When TiBiFe2O6 [R3] (+2% (0001) biaxial strain) is calculated with DFT-PBEsol, the density of states within about 0.2 eV of the Fermi level is 0.769 states/eV per atom, the largest spin moment on one atom is 3.551 μB, the energy relative to the unstrained cell is 6.719 meV/atom and the mean in-plane stress, positive in tension is 4.963 GPa. When beta-cobalt (pressure: 10 GPa) is calculated with DFT-PBE, the density of states within about 0.2 eV of the Fermi level is 1.142 states/eV per atom, the mean Fermi velocity is 3.770 10⁵ m/s, the spin polarisation near the Fermi level is -74.29 %, the largest spin moment on one atom is 1.620 μB, the Drude plasma energy (mean over directions) is 7.569 eV and the resistivity times mean free path, ρλ (mean over directions) is 4.435 10⁻¹⁶ Ω m². When Co (P63/mmc) is measured, the product of resistivity and mean free path is 12.2 10⁻¹⁶ Ω m² (film, by Fuchs' model, Fuchs-Sondheimer fit of resistivity against thickness). When Co (P63/mmc) at ambient pressure is measured, the plasma energy is 3.97 eV (Drude fit by eye to infrared optical constants). When Co (cubic close-packed (fcc), nanocrystalline, Fm-3m) is measured, the ordered moment is 1.8 μB (film, 21.6 nm, for Co, 300 K, SQUID magnetometry). We ran DFT-PBE on TaTiS$_2$Se$_2$ [#187] and found that its density of states within about 0.2 eV of the Fermi level is 0.481 states/eV per atom. When HfNb$_3$N$_4$ [#166] (pressure: 2 GPa) is calculated with AM05, the density of states within about 0.2 eV of the Fermi level is 0.392 states/eV per atom. When bcc tantalum metal (pressure: 3 GPa) is calculated with DFT-PBEsol, the density of states within about 0.2 eV of the Fermi level is 1.287 states/eV per atom, the mean Fermi velocity is 6.222 10⁵ m/s and the melting point is 3189 K. As measured, Ta (Im-3m) at ambient pressure has a melting point of 3000 °C (monofilament). When TiReS$_3$Se [#156] is calculated with DFT (LDA), the density of states within about 0.2 eV of the Fermi level is 0.650 states/eV per atom. When BaTaO$_3$ [#221] ((001)-plane biaxial strain: -1%) is calculated with WC, the density of states within about 0.2 eV of the Fermi level is 0.225 states/eV per atom. When WTiSe$_2$Te$_2$ [#187] ((0001)-plane biaxial strain: +1.5%) is calculated with DFT (LDA) (remark: doubtful: the average over energy may be far from the value at the Fermi level itself, and can even change the other way), the density of states within about 0.2 eV of the Fermi level is 0.461 states/eV per atom.